Calculated properties

Formula & Symmetry & System & Functional & Result & lab value \\
\hline
ScGeBiTe$_{4}$ & R3m & Ti$_{\mathrm{Sc}}$ defect, substitution level 1/4 & r²SCAN+rVV10 & lattice constant a 4.223 Å; lattice constant c 41.25 Å; mean distance from the doped site to its 6 nearest neighbours 2.890 Å; change in volume per atom -1.039 % & - \\
WMoSe$_{2}$Te$_{2}$ & P$\bar{6}$m2 & S$_{\mathrm{Se}}$ defect, substitution level 1/8 & rev-vdW-DF2 & lattice constant a 3.409 Å; lattice constant c 13.52 Å; mean distance from the doped site to its 3 nearest neighbours 2.442 Å; change in volume per atom -0.776 % & - \\
LiTaO3 & Cmcm & - & DFT (PBEsol) & lattice constant a 6.590 Å; lattice constant b 7.512 Å; lattice constant c 5.629 Å; density 5.623 g/cm³; mean distance to the nearest neighbour 1.901 Å; shortest distance between two atoms 1.795 Å & LiTaO3 (R3c): density 7450 kg/m³ (single crystal, trigonal 3m) \\
calcite-type GaBO$_{3}$ & R$\bar{3}$c & Cd$_{\mathrm{B}}$ defect, substitution level 1/8 & DFT (PBE) & lattice constant a 4.715 Å; lattice constant c 14.57 Å; mean distance from the doped site to its 3 nearest neighbours 2.048 Å; change in volume per atom 4.905 % & - \\
Pb$_{3}$S$_{2}$Se & P$\bar{3}$m1 & - & DFT (PBEsol) & lattice constant a 4.218 Å; lattice constant c 20.68 Å & - \\
Hf$_{3}$ZrO$_{8}$ & P1 & - & DFT (PBE) & lattice constant a 5.077 Å; lattice constant b 5.108 Å; lattice constant c 5.301 Å & - \\
HfSnO$_{4}$ & Cmmm & in-plane biaxial strain of +1.6%, (100)-oriented, i.e. {110} in the tetragonal setting & DFT (PBE) & lattice constant a 6.801 Å; lattice constant b 7.008 Å; lattice constant c 3.274 Å & - \\
Mg$_{3}$ZnO$_{4}$ & Cmmm & - & DFT (PBE) & lattice constant a 6.035 Å; lattice constant b 8.538 Å; lattice constant c 3.023 Å & - \\
spinel CdAl$_{2}$O$_{4}$ & - & - & DFT (PBEsol) & lattice constant a 8.395 Å; density 5.173 g/cm³; mean distance to the nearest neighbour 1.968 Å; mean distance from Cd to its 4 nearest neighbours 2.109 Å & - \\
Si$_{5}$GeN$_{8}$ & Pm & C$_{\mathrm{N}}$ defect (site 7 of 8), substitution level 1/24 & DFT (PBE) & lattice constant a 7.763 Å; lattice constant b 2.977 Å; lattice constant c 7.768 Å; mean distance from the doped site to its 3 nearest neighbours 1.837 Å; change in volume per atom 0.837 % & - \\
4H-ZnS & - & Bi$_{\mathrm{Zn}}$ defect (site 1 of 2), substitution level 1/16 & DFT (PBEsol) & lattice constant a 3.810 Å; lattice constant c 12.70 Å; mean distance from the doped site to its 4 nearest neighbours 2.711 Å; change in volume per atom 3.732 % & - \\
WMoTe4 & - & Cl substituting for Te (site 2 of 4) in a sheet, 1 in 24 & DFT (PBE) & lattice constant a 3.483 Å; lattice constant b 6.331 Å; height between the outermost atoms 4.215 Å; mean distance from the doped site to its 3 nearest neighbours 2.482 Å; change in area per atom -0.320 % & - \\
NiCuAl$_{3}$ & P3m1 & - & DFT (PBE) & lattice constant a 4.112 Å; lattice constant c 4.915 Å & - \\
hexagonal-diamond Ge & P6$_{3}$/mmc & biaxially strained by -2% in the (0001) plane & DFT (PBE) & lattice constant a 3.983 Å; lattice constant c 6.739 Å & Ge (P63/mmc): a = 3.986, c = 6.577 Å (nanostructure, synchrotron X-ray diffraction) \\
Al$_2$GaInSb$_4$ & P222, No. 16 & - & r2SCAN meta-GGA & lattice constant a 3.193 Å; lattice constant b 7.801 Å; lattice constant c 7.889 Å & - \\
TaNbS2Se2 & P3m1 & As substituting for S (next to 3 Nb), 5.56% As & PBE+D3(BJ) & lattice constant a 3.383 Å; lattice constant c 12.29 Å; mean distance from the doped site to its 3 nearest neighbours 2.572 Å; change in volume per atom 0.922 % & - \\
CaBi$_{2}$ & Cmcm & - & DFT (PBEsol) & lattice constant a 4.722 Å; lattice constant b 16.84 Å; lattice constant c 4.507 Å; density 8.489 g/cm³; mean distance to the nearest neighbour 3.252 Å; shortest distance between two atoms 3.176 Å & a = 4.697, b = 17.069, c = 4.613 Å (diffraction, on the paper's own axes) \\
Mo2PAs3 & Cm & Si substituting for P, 1 in 6 & DFT (PBEsol) & lattice constant a 8.921 Å; lattice constant b 3.240 Å; lattice constant c 7.626 Å; mean distance from the doped site to its 6 nearest neighbours 2.545 Å; change in volume per atom 0.127 % & - \\
Zr$_{3}$VC$_{4}$ & Pm$\bar{3}$m & Mo$_{\mathrm{V}}$ defect, substitution level 1/4 & r2SCAN meta-GGA & lattice constant a 4.602 Å; mean distance from the doped site to its 6 nearest neighbours 2.313 Å; change in volume per atom 0.284 % & - \\
CoNi & P-6m2 & Ir substituting for Co, 1 in 18 & DFT (PBEsol) & lattice constant a 2.462 Å; lattice constant c 4.004 Å; mean distance from the doped site to its 12 nearest neighbours 2.496 Å; change in volume per atom 1.344 % & - \\
InAg$_{3}$O$_{2}$ & R$\bar{3}$m & Hg$_{\mathrm{In}}$ defect, substitution level 1/4 & DFT (PBE) & lattice constant a 6.375 Å; lattice constant c 10.25 Å; mean distance from the doped site to its 2 nearest neighbours 2.776 Å; change in volume per atom -0.146 % & - \\
SrSnO$_{3}$ & Imma & Bi$_{\mathrm{Sn}}$ defect, substitution level 1/6 & DFT (PBEsol) & lattice constant a 5.778 Å; lattice constant b 8.145 Å; lattice constant c 5.824 Å; mean distance from the doped site to its 6 nearest neighbours 2.171 Å; change in volume per atom 3.077 % & - \\
tetragonal scheelite BiVO4 & I41/a & Ge substituting for Bi, 1 in 4 & r2SCAN meta-GGA & lattice constant a 5.084 Å; lattice constant c 11.71 Å; mean distance from the doped site to its 8 nearest neighbours 2.488 Å; change in volume per atom -0.710 % & - \\
Heusler LiPd2Ge & Fm-3m & - & r2SCAN meta-GGA & lattice constant a 6.028 Å & a = 6.008 Å (Heusler L21, 300 K, powder XRD) \\